## Zr4WC5 in No. 166
MACE-MPA-0 (machine-learned potential) results
atomic volume: 12.6 Å³/atom

## ordered K0.5Li0.5O4I in No. 166, 5 GPa
PBEsol results
atomic volume: 13.7 Å³/atom

## AlBN2 in No. 156, 4 GPa
PBEsol results
atomic volume: 8.1 Å³/atom

## AlTaO4 in No. 65, 9 GPa
PET-OMAD-S (machine-learned potential) results
atomic volume: 9.9 Å³/atom
experimental value: AlTaO4 (C2/m) at ambient pressure: volume 11.73 Å³/atom (diffraction)

## ordered Hf0.25Zr0.25Ti0.5Si in No. 6
PBEsol results
atomic volume: 15.8 Å³/atom

## GeSi5C6 in No. 157, under biaxial strain of -0.5% in the (10-10) plane
PBE results
atomic volume: 10.7 Å³/atom

## Pt2Ru3 in No. 139, under biaxial strain of -0.8% in the (001) plane
PBE results
atomic volume: 14.4 Å³/atom

## NiBr3 in No. 148
LDA results
atomic volume: 22.8 Å³/atom

## ordered Ga0.5Al0.5Sb in No. 156
LDA results
atomic volume: 28.3 Å³/atom

## CoCu in R-3m
WC results
atomic volume: 11.0 Å³/atom

## Na2ZnSiO4 in No. 7, under biaxial strain of +1.2% in the (001) plane
PBE results
atomic volume: 13.2 Å³/atom
experimental value: unstrained Na2ZnSiO4 (Pc): volume 12.51 Å³/atom (diffraction)

## BaZnFeH6 in F-43m
PBE results
atomic volume: 10.6 Å³/atom

## ordered In0.5Ga1.5O3 in No. 146, under biaxial strain of +1% in the (0001) plane
PET-OMAD-S+D3(BJ) (machine-learned potential) results
atomic volume: 10.4 Å³/atom

## B6N5P in No. 189, 6 GPa
GFN1-xTB (tight binding) results
atomic volume: 8.5 Å³/atom

## MoCrO6 in No. 38, under biaxial strain of +0.75% in the (001) plane
MACE-MPA-0 (machine-learned potential) results
atomic volume: 15.9 Å³/atom

## hexagonal HfB2
PBE+U results
atomic volume: 9.9 Å³/atom
experimental value: volume 9.90 Å³/atom (diffraction)

## FeCoPt2B4 in No. 6, under biaxial strain of -1.6% in the (100) plane
LDA results
atomic volume: 8.9 Å³/atom

## α-GaN
PBEsol results
atomic volume: 11.5 Å³/atom
experimental value: volume 11.52 Å³/atom (diffraction)

## Sr2CuSbO6 in No. 225, [001] axis strained uniaxially by -1%
PBEsol results
atomic volume: 12.2 Å³/atom

## Co2MnTi in No. 225
PBEsol results
atomic volume: 11.9 Å³/atom

## AlBAs2 in I212121, -2% uniaxial strain along [001]
PBEsol results
atomic volume: 17.7 Å³/atom

## Cd2SSe in P3m1, -1.5% biaxial strain in the (11-20) plane
PBE results
atomic volume: 27.8 Å³/atom

## TiTa2NbN4 in No. 160
r2SCAN results
atomic volume: 10.4 Å³/atom

## face-centered cubic Co, under biaxial strain of +0.5% in the (110) plane
MEAM (force field) results
atomic volume: 11.1 Å³/atom
experimental value: unstrained Co (Fm-3m): volume 11.13 Å³/atom (diffraction)

## cubic perovskite LaAlO3, [110] axis strained uniaxially by -3%
PBE+D4 results
atomic volume: 10.7 Å³/atom
experimental value: unstrained LaAlO3 (Pm-3m): volume 11.08 Å³/atom (diffraction)

## epsilon-Hf3N2, under biaxial strain of -2% in the (0001) plane
PBEsol results
atomic volume: 13.2 Å³/atom

## orthorhombic tridymite (SiO2) in No. 20, [010] axis strained uniaxially by -3%
PET-OMAD-S (machine-learned potential) results
atomic volume: 15.3 Å³/atom
experimental value: unstrained SiO2 (C2221): volume 15.08 Å³/atom (diffraction)

## YAlN2 in No. 166
PET-MAD-S 1.6 (machine-learned potential) results
atomic volume: 11.4 Å³/atom

## CsCl-type AuTi
PBE results
atomic volume: 17.5 Å³/atom
experimental value: volume 17.23 Å³/atom (diffraction)

## ordered W0.75Mo0.25Si2 in No. 12, under biaxial strain of -1.5% in the (010) plane
PBEsol results
atomic volume: 13.0 Å³/atom

## BaSrTi2O6 in Amm2
PBE results
atomic volume: 12.9 Å³/atom

## PbRuO3 in No. 221, 7.5 GPa
PBE results
atomic volume: 12.1 Å³/atom